Ge4 Se1 Te3 [Cm], ε_biax = -1.2% in the (001) plane / HSE06 / computed Eg^dir: 0.963 eV / strain energy per atom: 1.603 meV per atom / mean in-plane normal stress in the tension-positive convention: -0.763 GPa
Al2 Se11 Si4 [P-1] / rev-vdW-DF2 / computed Eg^dir: 1.367 eV
C14H24Si2 [C2/m], at a pressure of 0.5 GPa / non-SCC DFTB+LJ (tight binding) / computed Eg^dir: 5.512 eV
Ba2SrMoO6 [Fm-3m] / HSE06 / computed Eg^dir: 3.516 eV
beta-MoSi2 [P6222], +0.8% biaxial strain in the (10-10) plane / r2SCAN / computed Eg^dir: 0.690 eV
C7H9NO2S [P1], ε_biax = +1.5% in the (100) plane / HSE06+D3(BJ) / computed Eg^dir: 5.152 eV
R-Nb2O5, ε_biax = -1% in the (010) plane / HSE06 / computed Eg^dir: 4.554 eV / directionally averaged hole effective mass (harmonic mean): 1.852 mₑ / strain energy per atom: 2.836 meV per atom / mean in-plane normal stress in the tension-positive convention: -3.026 GPa [lab value: unstrained Nb2O5 (orthorhombic, Pbam): band gap = 3.5 eV]
ZrPt4S7Se3 [P3m1], +1.6% biaxial strain in the (0001) plane / HSE06 / computed Eg^dir: 1.020 eV
Cs2 I6 Pt1 [Fm-3m], ε_biax = +0.75% in the (111) plane / HSE06@PBE / computed Eg^dir: 1.333 eV [lab value: unstrained Cs2 I6 Pt1 (Fm-3m): band gap = 1.3 eV (powder, experimental gap)]
Be1 Hg3 Te5 Zn1 [Pm] / PBE0 / computed Eg^dir: 1.388 eV
C10H14O4Pt [P-1], ε_biax = -1% in the (001) plane / HSE06 / computed Eg^dir: 3.594 eV
C8H6I4 [P-1], at 6 GPa / DD-r²SCANH / computed Eg^dir: 3.500 eV
O3 Pb1 Sn1 [C2/m], ε_biax = -0.75% in the (001) plane / LDA / computed Eg^dir: 2.092 eV [lab value: unstrained O3 Pb1 Sn1 (Fd-3m): band gap = 2.8 eV (powder, UV-vis diffuse reflectance)]
TiSiO4 [I41/a], +4.5% uniaxial strain along [110], other dimensions held / QSGW / computed Eg^dir: 4.952 eV
Cd5 Hg1 S3 Se3 [P3m1] / HSE06@PBE / computed Eg^dir: 1.183 eV
Mg1 Sc2 Se2 Te2 [C2], using the MgAl2Se2Te2 cell parameters / HSE03 / computed Eg^dir: 2.163 eV / directionally averaged hole effective mass (harmonic mean): 1.395 mₑ